Simulation summary

Ga2SiO5 [Pnma], at 6 GPa
functional: DFT-PBEsol
calculated direct band gap: 3.756 eV

MoW2Se6 [#187], biaxial ε∥ = -0.75%, (0001) plane
functional: SCAN
remark: doubtful
direction-averaged hole mass mh (harmonic mean): 1.053 m0

MnPd5Si [P4/mmm], +3.6% biaxial strain in the (001) plane, other dimensions held
functional: DFT-PBEsol
magnetic moment per atom: 0.59 μ_B/atom

CdBr3 [#5]
functional: RS-DDH
calculated E_gap: 4.18 eV

Ru2Al3 [I4/mmm], at 5 GPa
functional: DFT-PBEsol
calculated E_gap: 0.00 eV

CuCN [P6mm], on the lattice of AuCN
functional: HSE06+D3
photon energy at which the absorption coefficient reaches 10 μm⁻¹: 3.807 eV
589 nm reflectivity: 8.219 %
589 nm refractive index: 1.804
extinction coefficient k at 589 nm: 0.000
193 nm refractive index: 1.477
extinction coefficient k at 193 nm: 0.370
lab value: unstrained CuCN (phase not stated): refractive index = 1.8 (at 589 nm, middle principal value)

AlGa3PSb3 [#160], +1% (0001) biaxial strain, out-of-plane dimension fixed
functional: DFT-HSE06
calculated E_gap: 0.00 eV

Y2LaCaTe4 [#10], +0.8% [001] uniaxial strain
functional: DFT-r2SCAN
DOS within ~0.2 eV of EF: 0.527 states/eV per atom
strain energy Es: 0.296 meV per atom
uniaxial stress (+ tensile, − compressive): 0.387 GPa

CoLa2Ba [#166]
functional: TM
calculated E_gap: 0.00 eV

CsCl-type GaRu, biaxial ε∥ = -0.75%, (001) plane
functional: DFT-PBEsol
volume: 13.3 Å³/atom
lab value: unstrained GaRu (Pm-3m): volume = 13.64 Å³/atom (diffraction)

GaCu2Pd4Y [#166]
functional: DFT-r2SCAN
DOS within ~0.2 eV of EF: 0.422 states/eV per atom

Sr2UCu2S5 [C2/m], +1% uniaxial strain along [001]
functional: MACE-MPA-0 (machine-learned potential)
strain energy Es: 0.437 meV per atom
uniaxial stress (+ tensile, − compressive): 0.608 GPa

Ag3SO4F [#215], biaxial ε∥ = -2.4%, (001) plane
functional: DFT-HSE06
calculated direct band gap: 3.699 eV
direction-averaged hole mass mh (harmonic mean): 1.268 m0
strain energy Es: 2.144 meV per atom
average in-plane stress (tensile positive): -0.916 GPa

Bi2MgCaRb2 [#115]
functional: PET-OMat-S+D3(BJ) (machine-learned potential)
bulk modulus: 19 GPa

AgSO4 (silver(II) sulfate) [#82]
functional: revTPSS
remark: doubtful: a missing or small moment may come from starting with too little spin, or none
DOS within ~0.2 eV of EF: 0.614 states/eV per atom

Hf3V2C3N2 [I4/mmm], on the lattice of Hf3Nb2C3N2
functional: DFT-PBEsol
bulk modulus: 197 GPa

Pb4Mn [#69], biaxial ε∥ = +1%, (001) plane
functional: DFT-PBEsol
remark: not the ground state
volume: 28.5 Å³/atom

BaNiF6 (barium hexafluoronickelate(IV)) [#166]
functional: DFT-HSE06
calculated E_gap: 3.97 eV

PbTi4SiC2 [#187]
functional: HSE12s
DOS within ~0.2 eV of EF: 0.322 states/eV per atom

SrCa3Ag4 [P3m1]
functional: BLYP
DOS within ~0.2 eV of EF: 0.610 states/eV per atom

Ti4VAl3 [I4/mmm], on the lattice of Ti4VGa3
functional: DFT-PBEsol
arithmetic mean of the Voigt and Reuss shear moduli: 55.29 GPa
Young's modulus (Voigt–Reuss–Hill average): 147.2 GPa
single-crystal elastic constant C11: 258.8 GPa
single-crystal elastic constant C12: 41.36 GPa
single-crystal elastic constant C13: 136.3 GPa
single-crystal elastic constant C33: 164.6 GPa

4H-SiC [P63mc], +3.6% shear strain between [1-100] and [0001]
functional: Vashishta (force field)
strain energy Es: 5.013 meV per atom
shear stress component: 4.215 GPa

Nb4V2Mo3 [P-3m1]
functional: PET-OMat-S (machine-learned potential)
lowest ω_opt(Γ) (< 0 if imaginary): 109.4 cm⁻¹

EuCl3 [P63/m]
functional: DFT-PBEsol
calculated E_gap: 0.00 eV